Task: estimate the rVV10 result for monoclinic CH5NO2 [Pc].
Answer: theoretical minimum direct band gap 4.660 eV

Task: estimate the r2SCAN result for orthorhombic AgH2OCl [Pmma] (+1% biaxial strain parallel to (001)).
Answer: theoretical minimum direct band gap 2.022 eV

Task: estimate the HSE06 result for monoclinic La2WO6 [C2/m].
Answer: theoretical minimum direct band gap 3.130 eV

Q: What does r2SCAN give for rhombohedral CdZn6Se7 [R3m]?
A: The theoretical minimum direct band gap is 1.435 eV.

Task: estimate the LDA result for triclinic C10H8BrNO2S [P-1].
Answer: theoretical minimum direct band gap 3.683 eV

Q: What does B3PW91 give for open-framework Si (Si24)?
A: The theoretical minimum direct band gap is 1.595 eV.
In the lab, Si (Cmcm) shows a smallest direct gap of 1.51 eV (single crystal, optical absorption).

Q: What does HSE06 give for Al6TeO12 [R-3]?
A: The theoretical minimum direct band gap is 5.682 eV.

Task: estimate the HSE06 result for trigonal SnCd3STe3 [P3m1] (-0.8% biaxial strain parallel to (11-20)).
Answer: theoretical minimum direct band gap 1.829 eV, energy relative to the unstrained structure 0.790 meV/atom and average in-plane stress (σ_xx + σ_yy)/2 (tensile > 0) -0.380 GPa

Task: estimate the B3PW91 result for tetragonal Rb2TlCl5 [I4mm] (cell parameters taken from Cs2TlCl5).
Answer: theoretical minimum direct band gap 4.026 eV and median optical excitation energy 10.63 eV

Q: What does r2SCAN+D3(BJ) give for monoclinic Na5AgAs2S8 [Pm] (uniaxial strain ε = -1.5% along [010])?
A: The theoretical minimum direct band gap is 2.126 eV.

Q: What does HSE06 give for trigonal B6NP4As [P3m1] (at 5 GPa)?
A: The theoretical minimum direct band gap is 1.140 eV.

Q: What does N12 give for rhombohedral CSi5 [R32] (remark: doubtful: the gap is so narrow that the bands may be crossed or inverted)?
A: The theoretical minimum direct band gap is 0.874 eV.

Q: What does evGW0@r2SCAN give for orthorhombic In2O3 [Cmc21] (+3% biaxial strain parallel to (001))?
A: The theoretical minimum direct band gap is 2.729 eV.
Experiment gives unstrained In2O3 (Ia-3) a band gap of 2.6 eV.

Task: estimate the HSE06 result for monoclinic ZnCdVN3 [Cm].
Answer: theoretical minimum direct band gap 2.492 eV and median optical excitation energy 5.753 eV

Task: estimate the HSE06 result for CaSiN2 [I-42d].
Answer: theoretical minimum direct band gap 5.576 eV
Experimentally, CaSiN2 (orthorhombic, Pbca) has an optical gap of 4.16 eV (powder, diffuse reflection spectrum).

Q: What does r2SCAN+D3(BJ) give for triclinic C14H12Cl6Si2 [P-1]?
A: The theoretical minimum direct band gap is 4.453 eV.

Q: What does HSE06+D3 give for monoclinic C5H4O3 [P21/c] (at 2 GPa)?
A: The theoretical minimum direct band gap is 4.559 eV and the hole effective mass m_h* harmonically averaged over directions is 6.399 m_0.

Q: What does HSE06 give for monoclinic K6Na6BiAs3 [Cm] (cell parameters taken from K6Na6BiSb3)?
A: The theoretical minimum direct band gap is 0.313 eV.

Q: What does HSE06 give for orthorhombic BeSe2 [Pnnm] (at 4 GPa)?
A: The theoretical minimum direct band gap is 1.239 eV.

Q: What does HSE06 give for monoclinic In2ZrSe3 [P21/m] (+2.4% biaxial strain parallel to (010))?
A: The theoretical minimum direct band gap is 0.560 eV.

Q: What does PBE0 give for rhombohedral ordered Hg0.5Zn0.5S0.5Se0.5 [R3m] (-1.5% biaxial strain parallel to (0001))?
A: The theoretical minimum direct band gap is 1.360 eV.

Q: What does DD-r2SCANH give for rhombohedral CdGeCl6 [R-3] (cell parameters taken from CdSnCl6)?
A: The theoretical minimum direct band gap is 3.641 eV.

Q: What does HSE06 give for hexagonal SnSe [P63mc]?
A: The theoretical minimum direct band gap is 0.829 eV.
As measured, SnSe (Pnma) has a smallest direct gap of 1.3 eV.

Q: What does HSE06+D3 give for LaFCl2 [R3m] (at 2 GPa) (remark: doubtful: two programs disagree under rev-vdW-DF2)?
A: The theoretical minimum direct band gap is 6.152 eV.